First-principles data

Task: estimate the DFT-PBEsol result for α-PbO2-type germanium dioxide.
Answer: ΔE_f -1.71 eV per atom
Experiment gives GeO2 (hexagonal, P3121) a formation enthalpy of -551 kJ/mol (298 K).

Q: What does DFT (r2SCAN) give for W8ZnSi (P4/nmm)?
A: The mean atomic volume is 15.3 Å³ per atom.

Task: estimate the r2SCAN+U result for MoO(PO4) (P4/n).
Answer: OER overpotential 0.87 V, ΔG(OH* → O*) 1.12 eV, OH* binding free energy ΔG_OH 1.61 eV and absolute deviation of the OH* → O* reaction free energy from 1.6 eV 0.48 eV

Task: estimate the hybrid DFT (HSE06) result for Nb4Co5Sb5 (I-4).
Answer: calculated E_g^dir 1.81 eV

Task: estimate the DFT (r2SCAN) result for Ti2GeN (P63/mmc).
Answer: density 5.94 g/cc, energy above the lowest-energy combination of other phases 24 meV per atom, E_coh per atom 5.81 eV per atom and total DOS at the Fermi energy 0.50 per eV per atom

Q: What does hybrid DFT (HSE06) give for LaAlF6 (R-3)?
A: The calculated E_g^dir is 8.98 eV.

Q: What does hybrid DFT (HSE06) give for Ba9Sb2Te6 (R-3)?
A: The calculated band-gap energy is 1.38 eV.

Task: estimate the DFT (r2SCAN) result for a Nb2WC3(10-10) slab (P-62m).
Answer: work function φ 4.13 eV

Q: What does hybrid DFT (HSE06) give for NaGdO2 (R-3m)?
A: The calculated E_g^dir is 5.64 eV and the bandgap calculated with spin–orbit coupling (SOC) is 5.56 eV.

Q: What does DFT (r2SCAN) give for PaNF (R-3m)?
A: The density is 10.05 g/cc, the energy above the lowest-energy combination of other phases is 7 meV per atom and the E_coh per atom is 6.82 eV per atom.

Q: What does the study of adsorption in HSE06 (starting from r2SCAN's structures) give for the (001) surface of Li8Th3ZrTe12 (P2)?
A: The CO adsorption energy (HSE06) is -0.30 eV.

Q: What does DFT (r2SCAN) give for HfTaCuGe3Se (P4/nmm)?
A: The weighted surface energy γ̄ (Wulff shape) is 0.53 J/m^2, the relative area of the most exposed facet family in the Wulff construction is 73 %, the Wulff shape flatness is 5.5, the elongation of the Wulff shape is 1, the sphericity Ψ of the equilibrium particle shape is 0.60 and the formation energy at a particle size of 5 nm is -0.425 eV per atom.

Q: What does r2SCAN+rVV10 give for WTeSe (Pnnm)?
A: The bulk modulus B is 44 GPa.

Task: estimate the r2SCAN with spin-orbit coupling result for ordered WTeSe0.5S0.5 (P21/c).
Answer: Rashba contribution to the spin texture at the conduction band edge (r2SCAN) 0.00 % and valence-band-edge valley splitting calculated with r²SCAN 0.000 meV

Task: estimate the r2SCAN+rVV10 result for a Pr2NiSb2(1 0 1) slab (I-42d) (treated as non-magnetic).
Answer: surface formation energy 1.10 J/m^2

Task: estimate the BEEF-vdW against the same structure relaxed again result for Ti5Ge4 (P63/mcm) (compare: structure).
Answer: BEEF-vdW excess energy over the more stable structure reported for the trial 8 meV per atom

Task: estimate the DFT (r2SCAN) result for a Zn7AuTa16O48(1 1 1) slab (C2/m).
Answer: surface formation energy 1.27 J/m^2

Task: estimate the DFT (r2SCAN) result for a KBaMnUO6(0 0 1) slab (P4/nmm) (on: anion).
Answer: H adsorption energy at an anion site -0.49 eV

Q: What does DFT (r2SCAN) give for Ti7MoN8 (P63/mmc)?
A: The modulus of rigidity (G) is 183 GPa and the E is 457 GPa.

Q: What does r2SCAN+rVV10 give for BaCaLuSn2Se (Pmmn)?
A: The bulk modulus B is 51 GPa.

Q: What does DFT (r2SCAN) give for Sc2ReB3 (Cmcm)?
A: The magnetic moment per atom is 0.00 μB/atom.

Q: What does r2SCAN, for its lowest face give for YThHfN3 (P3m1)?
A: The E_surf is 1.34 J/m^2 and the work function is 1.95 eV.

Task: estimate the DFT (r2SCAN) result for ordered Hf0.5Zr0.5O2 (P212121).
Answer: modulus of rigidity (G) 118 GPa and E 302 GPa

Task: estimate the hybrid DFT (HSE06) result for pyrochlore cadmium pyroantimonate.
Answer: calculated E_g^dir 2.38 eV

Q: What does r2SCAN+U, at 300 K with vibrations give for cobalt sulfate (Cmcm)?
A: The vibrationally corrected r²SCAN+U equilibrium volume at 300 K is 11.31 Å³ per atom.
Measurements on CoSO4 (Pnma) find a volume of 11.45 Å³/atom (diffraction).

Task: estimate the r2SCAN+rVV10 result for SrBe4SnO7 (P63mc).
Answer: modulus of rigidity (G) 126 GPa and E 313 GPa

Task: estimate the DFT (r2SCAN) result for GdCd11O7NS4 (P1) (remark: the magnetic order is undecided).
Answer: magnetic moment per atom 0.29 μB/atom

Task: estimate the DFT-PBEsol result for a Zr3Sb(1 1 0) slab (P42/n).
Answer: work function φ 3.56 eV

Q: What does DFT (r2SCAN) give for a Mg2NiF6(1 1 0) slab (P42/mnm)?
A: The ionisation energy is 7.10 eV.

Q: What does hybrid DFT (HSE06) give for NdCuO3 (R-3c) (remark: 4f levels left out)?
A: The calculated E_g^dir is 2.36 eV.

Q: What does hybrid DFT (HSE06) give for ordered Cd0.5Zn0.5SiP2 (I-4)?
A: The magnetic moment per atom is 0.00 μB/atom.

Task: estimate the DFT (r2SCAN) result for ScAu2Ga (Cmcm).
Answer: total DOS at the Fermi energy 0.459 per eV per atom